Crystal	Symmetry	System	Method	Remark	Result	measured
BiPtSb	R3	In_Sb defect (site 2 of 2), on 1 of 8 sublattice sites	GGA-PBEsol	-	DOS near EF (about ±0.4 eV) 0.359 states/eV per atom	-
wurtzite AlN	P63mc	neutral V_Al defect, 36-atom supercell, N-rich conditions	SevenNet-0+D3(BJ) (machine-learned potential)	-	defect formation energy 6.87 eV	-
ZrSnSSe3	Cm	sheet, 1 layer	HSE06@PBE	-	computed band gap Eg 1.60 eV	-
Cl4MnZn	C2/m	-	rVV10	-	average spacing between neighboring layers 5.764 Å	-
Al3B3GaInN8	Pm	-	GGA-PBEsol	-	calculated density 4.606 g/cc; nearest-neighbor distance averaged over all atoms 1.715 Å; lattice parameter a 5.262 Å; b 2.934 Å; c-axis lattice parameter 9.573 Å; lattice parameter β (conventional cell) 90.29 degrees	-
CGeSi2	P3m1	neutral V_Si defect (site 2 of 4), 32-atom supercell, referenced to the pure elements	MACE-MPA-0 (machine-learned potential)	-	defect formation energy 0.03 eV	-
TiMoCo	Ima2	(010) surface, 11.7 Å film	GGA-PBEsol	-	surface energy γ 2.90 J/m^2	-
Ca2GeSiSr2	Pmn21	-	PET-MAD-S 1.6 (machine-learned potential)	-	min. optical phonon freq. at Γ (imag. as negative) 76.13 1/cm	-
N3Sc2Y	C2/m	Ba_Y defect, on 1 of 5 sublattice sites	GGA-PBEsol	-	lattice parameter a 5.688 Å; b 9.997 Å; c-axis lattice parameter 3.288 Å; avg. dopant–NN distance (6 neighbors) 2.545 Å; ΔV/V (per-atom volumes) 3.700 %	-
CaGe2MgSi2	R3m	Bi_Ge defect (site 2 of 2), on 1 of 8 sublattice sites	r²SCAN	-	DOS near EF (about ±0.4 eV) 0.254 states/eV per atom	-
NbO8Sc2Ta	Immm	(001)-oriented surface, slab thickness = 3.4 Å	GGA-PBEsol	-	surface energy γ 0.97 J/m^2	-
TaNbP4	Cm	neutral Ta-on-Nb antisite, 36-atom cell, from the pure elements	GGA-PBEsol	-	defect formation energy 0.07 eV	-
NiPdSi	P31m	Cu_Si defect (next to 3 Ni and 6 Pd), on 1 of 9 sublattice sites	LDA	-	ΔE_sub 2.06 eV	-
C5MoSi4	R3m	-	LDA	-	DOS near EF (about ±0.4 eV) 0.186 states/eV per atom	-
Al3Ce	-	(111)-cut slab, around 10 Å in thickness	GGA-PBEsol	-	lattice parameter a 6.078 Å; nearest-neighbor distance averaged over all atoms 2.886 Å; thickness between the outermost atoms 7.582 Å	-
MoN2Ti	P-3m1	-	GGA-PBEsol	-	C13 183.6 GPa; C33 798.0 GPa; C44 271.9 GPa; Poisson's ratio (Hill) 0.223; polycrystalline longitudinal sound velocity 9.282 km/s; aggregate shear-wave velocity VS 5.543 km/s	-
Sb2SeTe2	-	P_Te defect (3-fold site) in a sheet, on 1 of 14 sublattice sites	GGA-PBE	doubtful	work function φ 4.82 eV	-
Co4NbTa	F-43m	-	GGA-PBE	doubtful: the average over energy may be far from the value at the Fermi level itself, and can even change the other way	degree of spin polarisation around EF -6.78 %	-
CoNi3Si8	Pm-3m	neutral V_Ni defect, 24-site supercell	GGA-PBEsol	-	DOS near EF (about ±0.4 eV) 0.237 states/eV per atom	-
Li	P-3m1	Ag_Li defect, on 1 of 72 sublattice sites	r²SCAN	doubtful: it includes the strain energy of another functional's geometry	ΔE_sub -0.39 eV	-
In3Ga3AlBN8	Cm	-	LDA	-	hole effective mass (harmonic mean over directions) 0.323 mₑ	-
Cl4GePb	Pmn21	-	GGA-PBEsol	-	computed band gap Eg 2.72 eV	-
In2AsSb	P3m1	neutral As-on-Sb antisite, 36-atom cell, from the pure elements	GGA-PBEsol	doubtful	defect formation energy -0.29 eV	-
α-F2Pb	-	(010)-oriented surface, slab thickness = 3.9 Å	MACE-MPA-0 (machine-learned potential)	-	surface energy γ 0.21 J/m^2	-
RuY3	Pnma	(100)-oriented surface, slab thickness = 7.2 Å	GGA-PBEsol	-	work function φ 2.61 eV	-
CsMn2P2	I4/mmm	-	GGA-PBE	-	DOS near EF (about ±0.4 eV) 0.678 states/eV per atom; degree of spin polarisation around EF -62.33 %; largest atomic spin magnetic moment 1.877 μ_B	ordered moment = 2.94 μB (for Mn, 3.5 K, neutron powder diffraction)
AgGaSeTe	P3m1	-	PET-OMAD-S (machine-learned potential)	-	mean atomic volume 22.1 Å³ per atom	-
rhombohedral graphite (C)	R-3m	neutral V_C defect, referenced to the elemental phases, 32 atoms per supercell, biaxial ε∥ = -0.75% in (0001)	GGA-PBE	doubtful: it includes the strain energy of another functional's geometry	defect formation energy 7.87 eV	C (graphite, P63/mmc): vacancy formation energy = 7 eV
Si-II	-	(110)-oriented surface, slab thickness = 6.7 Å	GGA-PBEsol	-	surface energy γ 1.33 J/m^2	Si (Fd-3m): surface energy = 1.81 J/m² (single crystal, (110) face, double cantilever beam)
gamma-InSe	R3m	two-dimensional (2D) nanosheet, 2L	HSE06@PBE	-	ionization potential 5.99 eV	-
ThCr2Si2-type Co2LaP2	-	-	GGA-PBEsol	-	DOS near EF (about ±0.4 eV) 0.782 states/eV per atom	-
GeHfO4	Cmmm	-	HSE	-	computed band gap Eg 3.38 eV	-